DFT results

Experimentally, Co2VGa (Fm-3m) has a formation enthalpy of -113.6 kJ/mol (powder, 298 K, high-temperature direct synthesis calorimetry). Co2VGa in Fm-3m was studied in MACE-MPA-0 (a learned potential that was trained on PBE), at its own relaxed structure and not DFT's, where its ΔEf equals -0.30 eV per atom. In experiments on HfPd3 (P63/mmc), the formation enthalpy is -354 kJ/mol. Within r²SCAN+rVV10, corrected for spin-orbit coupling, Ni3Ti-type HfPd3 is found to have a ΔEf of -0.89 eV per atom. Within r²SCAN0, K2Mo2O7 in P-1 is found to have a ΔEf of -2.18 eV per atom. Lu5Si3 in P63/mcm was studied in RPBE, where its ΔEf equals -0.67 eV per atom. Cs2ZnGe3Te8 in P212121 was studied in DFT-LDA, where its ΔEf equals -0.38 eV per atom. Measurements on Ga2O3 (C2/m) find a formation enthalpy of -1089 kJ/mol (298.15 K). β-Ga2O3 was studied in vdW-DF-cx, where its ΔEf equals -1.95 eV per atom. In experiments on Al2O3 (R-3c), the formation enthalpy is -1675.7 kJ/mol (rhombohedral, 298 K). Within MS2, alpha-Al2O3 is found to have a ΔEf of -3.16 eV per atom. Within GGA-PBEsol, cubic CsPbCl3 in Pm-3m is found to have a ΔEf of -1.55 eV per atom. In the lab, SrSeO4 (P21/c) shows a formation enthalpy of -1143 kJ/mol (298 K). SrSeO4 in P21/c was studied in vdW-DF-cx, where its ΔEf equals -1.77 eV per atom. Cs2CdGe3S8 in P212121 was studied in MS2, where its ΔEf equals -0.80 eV per atom. Cr2SiO4 in Fddd was studied in r²SCAN+D3 (remark: D3 may have made this false), where its ΔEf equals -2.39 eV per atom. Experiment gives ZnTe (F-43m) a formation enthalpy of -28.1 kcal/mol (298 K). Within vdW-DF-cx, ZnTe in F-43m is found to have a ΔEf of -0.39 eV per atom.